Q: What does r2SCAN meta-GGA give for InSiO3 [P-31m]?
A: The volume per atom is 13 Å3/atom.

Q: What does MACE-MPA-0 (machine-learned potential) give for KMoRb₂Se₄ [I4̄2m]?
A: The volume per atom is 36 Å3/atom.

Q: What does PET-MAD-S 1.6 (machine-learned potential) give for As₂SbSc₄Se [P2/m]?
A: The volume per atom is 22 Å3/atom.

Q: What does DFT (PBEsol) give for BaBi₂Mn₂ [I4/mmm] (remark: not the ground state)?
A: The volume per atom is 27 Å3/atom.

Q: What does DFT (PBEsol) give for B₂FeNi₃ [Fmm2]?
A: The volume per atom is 9 Å3/atom.

Task: estimate the BEEF-vdW result for PS₃Zn [R3̄].
Answer: volume per atom 22 Å3/atom

Task: estimate the EAM (force field) result for Co2Pt2Cu5 [Imm2].
Answer: volume per atom 12 Å3/atom

Task: estimate the Stillinger-Weber (force field) result for Cd₄S₂Se₃Zn [C2].
Answer: volume per atom 25 Å3/atom

Q: What does PET-OMat-S (machine-learned potential) give for MoNNb [P4/nmm]?
A: The volume per atom is 13 Å3/atom.

Task: estimate the DFT (PBEsol) result for At₅Cs₂Li₃ [C2/m].
Answer: volume per atom 40 Å3/atom

Q: What does MACE-MPA-0 (machine-learned potential) give for CoCu₃Sn₆ [P3m1]?
A: The volume per atom is 21 Å3/atom.

Q: What does DFT (PBEsol) give for La₃PtRh₂Sn₃ [P6̄2m]?
A: The volume per atom is 23 Å3/atom.

Task: estimate the PET-OMAD-S (machine-learned potential) result for C₂SSc₄Se [Amm2].
Answer: volume per atom 15 Å3/atom

Task: estimate the BEEF-vdW result for La₂PoTe [P4/mmm].
Answer: volume per atom 36 Å3/atom

Task: estimate the DFT (PBEsol) result for Co₅CuPt₆ [Cmmm].
Answer: volume per atom 13 Å3/atom

Q: What does DFT (PBEsol) give for Cl₂H₂MgO [Pnma]?
A: The volume per atom is 15 Å3/atom.

Q: What does r2SCAN+D3(BJ) give for TiSn3S2Se6 [Cm]?
A: The volume per atom is 25 Å3/atom.

Task: estimate the r2SCAN+rVV10 result for Pt₃Rb₂S₄ [Fmmm].
Answer: volume per atom 24 Å3/atom
In the lab, it shows a volume of 25.59 Å³/atom (diffraction).

Q: What does DFT (PBEsol) give for AuTa₈ [I4/mmm]?
A: The volume per atom is 18 Å3/atom.

Q: What does MACE-MPA-0 (machine-learned potential) give for Ba₂Bi₃O₂Sr₄ [I4/mmm]?
A: The volume per atom is 34 Å3/atom.

Task: estimate the HSE06 hybrid DFT result for CuF₆NiSr [C2].
Answer: volume per atom 14 Å3/atom

Q: What does mBEEF give for A15 Nb₃Te?
A: The volume per atom is 18 Å3/atom.

Task: estimate the HSE06 hybrid DFT result for CaGa₄Ti₂ [I4/mmm].
Answer: volume per atom 18 Å3/atom

Task: estimate the r2SCAN meta-GGA result for C₅Ta₃TiV [I4mm].
Answer: volume per atom 11 Å3/atom

Task: estimate the r2SCAN meta-GGA result for Ga4SbAs3 [Cm].
Answer: volume per atom 24 Å3/atom

Q: What does DFT (PBEsol) give for Co₂Fe₃Ge₃Ni [Amm2]?
A: The volume per atom is 12 Å3/atom.

Task: estimate the DFT (PBEsol) result for LuScSe₄Tl₂ [P2/m].
Answer: volume per atom 26 Å3/atom

Task: estimate the DFT (PBEsol) result for lanthanum yttrium oxide (LaYO₃) [P6̄m2].
Answer: volume per atom 20 Å3/atom

Q: What does DFT (PBEsol) give for Co₅Nb₅PtRu [Imm2]?
A: The volume per atom is 14 Å3/atom.

Q: What does r2SCAN+D3(BJ) give for PdPtSeTe₃ [P3m1]?
A: The volume per atom is 23 Å3/atom.

Q: What does MACE-MPA-0 (machine-learned potential) give for RhSn₂SrZn [P4/nmm]?
A: The volume per atom is 24 Å3/atom.

Task: estimate the SevenNet-l3i5 (machine-learned potential) result for AgAuNa₂Pb₂Se₄ [P1̄].
Answer: volume per atom 29 Å3/atom